DFT results

In the lab, CaMoO4 (powellite (scheelite type), I41/a) at ambient pressure shows a density of 4.256 g/cm³ (298 K, X-ray density, X-ray diffraction). In the lab, CaMoO4 (scheelite, tetragonal, I41/a) at ambient pressure shows a = 5.227, c = 11.449 Å (powder XRD). According to DFT-HSE06, powellite (calcium molybdenum oxide) (at 6 gigapascals) has a lattice constant a of 5.148 Å, a lattice constant c of 11.15 Å, a density of 4.496 g/cm³, a mean distance to the nearest neighbour of 1.866 Å, a shortest distance from O to its first shell of neighbours of 1.760 Å and a longest distance from O to its first shell of neighbours of 1.760 Å. At the DFT-r2SCAN level, AuAg₂Pt₃Mg₆Ba₃ (Fmm2, #42) (+3% equibiaxial strain in (010)) shows a lattice constant a of 6.471 Å, a lattice constant b of 18.39 Å, a lattice constant c of 12.66 Å, a density of 6.856 g/cm³, a mean distance to the nearest neighbour of 2.875 Å and a shortest distance from Au to its first shell of neighbours of 2.843 Å. According to DFT-r2SCAN, calcium platinum boride (CaPt₆B₂) (P6/mmm, #191) (at 4.5 gigapascals) has a lattice constant a of 5.513 Å, a lattice constant c of 5.453 Å, a density of 14.26 g/cm³, a mean distance to the nearest neighbour of 2.223 Å, a shortest distance from Pt to its first shell of neighbours of 2.119 Å and a longest distance from Pt to its first shell of neighbours of 2.119 Å. At the PBE+U level, Na2Co2O3F2 (C2) shows a lattice constant a of 11.22 Å, a lattice constant b of 8.031 Å, a lattice constant c of 5.908 Å and a β of the conventional cell of 90.70 °. When TiO2 (rutile, P42/mnm) is measured, the density is 4.24 g/cm³ (specific gravity of mineral). At the DFT-PBEsol level, TiO₂ (titanium(IV) oxide) (P6₃/mmc, #194) shows a lattice constant a of 5.903 Å, a lattice constant c of 9.622 Å, a density of 1.827 g/cm³, a mean distance to the nearest neighbour of 1.806 Å, a shortest distance from O to its first shell of neighbours of 1.806 Å and a longest distance from O to its first shell of neighbours of 1.806 Å. At the r2SCAN+rVV10 level, GeSiC₃ (R3m, #160) shows a lattice constant a of 2.850 Å, a lattice constant c of 44.70 Å, a density of 4.332 g/cm³ and a mean distance to the nearest neighbour of 1.767 Å. Measurements on Ag4TeO4S (P213) at ambient pressure find a = 8.626 Å (powder X-ray diffraction). According to DFT-r2SCAN, Ag₄TeO₄S (P2₁3, #198) (at 10 gigapascals) has a lattice constant a of 8.353 Å, a density of 7.465 g/cm³, a mean distance to the nearest neighbour of 1.971 Å, a shortest distance from O to its first shell of neighbours of 1.456 Å, a longest distance from O to its first shell of neighbours of 1.479 Å and a change in volume of -12.46 %. At the DFT-HSE06 level, HfGeN₂O (Cc, #9) (-0.5% equibiaxial strain in (001)) shows a lattice constant a of 10.12 Å, a lattice constant b of 6.138 Å, a lattice constant c of 5.436 Å, a density of 5.805 g/cm³, a mean distance to the nearest neighbour of 1.815 Å and a shortest distance from O to its first shell of neighbours of 1.751 Å. As measured, SnPTe3 (phase not stated) has a density of 6.18 g/cm³. At the DFT-r2SCAN level, SnPTe₃ (P2₁/m, #11) shows a lattice constant a of 7.630 Å, a lattice constant b of 4.023 Å, a lattice constant c of 10.51 Å, a density of 5.668 g/cm³ and a mean distance to the nearest neighbour of 2.761 Å. According to DFT-HSE06, NaLiSc2S4 (P3m1) has a lattice constant a of 3.709 Å, a lattice constant c of 25.84 Å, a density of 2.676 g/cm³, a mean distance to the nearest neighbour of 2.629 Å, a shortest distance from Sc to its first shell of neighbours of 2.579 Å and a longest distance from Sc to its first shell of neighbours of 2.591 Å. According to DFT-PBEsol, TiRuNi₃Al₃ intermetallic (Amm2, #38) has a lattice constant a of 4.143 Å, a lattice constant b of 8.404 Å, a lattice constant c of 5.732 Å, a density of 6.755 g/cm³ and a mean distance to the nearest neighbour of 2.506 Å. At the r2SCAN+D3(BJ) level, Mo₂WS₂Te₄ (P3m1, #156) shows a lattice constant a of 3.392 Å, a lattice constant c of 21.02 Å, a density of 7.531 g/cm³ and a mean distance to the nearest neighbour of 2.618 Å.